First-principles data

According to DFT-PBEsol, Mo2PtNiSi2 in F-43m has a volume of 15.4 Å³ per atom. At the DFT (LDA) level, tetragonal intermetallic TaRuCo2 in P4/mmm shows a volume of 12.2 Å³ per atom. At the HSE03 level, Ga4TeSe5 in C2 (on the lattice of Sc4TeSe5) shows a calculated band gap of 0.00 eV. According to DFT-PBEsol, rhombohedral praseodymium copper oxide (PrCuO3) in R-3c has a density of states within about 0.2 eV of the Fermi level of 1.583 states/eV per atom, a spin polarisation near the Fermi level of 75.06 % and a largest spin moment on one atom of 1.504 μB. At the GLLB-SC level, monoclinic Ga2S3 in Cc (+3.38% shear strain between [001] and [010]) shows an electron effective mass of 0.30 electron masses. According to SevenNet-0+D3(BJ) (machine-learned potential), monoclinic HfZrS3Se in Pm has a volume of 22.2 Å³ per atom. At the DFT-PBEsol level, cubic strontium scandium gold oxide (Sr2ScAuO6) in Fm-3m (remark: without LO-TO splitting) shows a highest zone-center phonon of 790 cm⁻¹. According to rVV10, trigonal RePt2SSe5 in P3m1 has a bulk modulus of 51 GPa. At the DFT (LDA) level, trigonal magnesium zinc fluoride (MgZn2F6) in P-31m shows a formation energy of -3.15 eV per atom. According to hybrid DFT (HSE06), triclinic copper manganese oxide (CuMnO2) in P-1 has a volume of 11.7 Å³ per atom. In the lab, CuMnO2 (C2/m) shows a volume of 11.38 Å³/atom (diffraction). At the sX-LDA level, In3Al2PSb4 in C2 shows an onset of strong absorption (10 per μm) of 1.721 eV, a reflectance at 589 nm of 44.23 %, a refractive index at 589 nm of 4.298, an extinction coefficient at 589 nm of 1.661, a refractive index at 193 nm of 0.831 and an extinction coefficient at 193 nm of 2.144. At the DFT-PBEsol level, CeNiAlGa3 in Cmcm shows a volume of 16.9 Å³ per atom.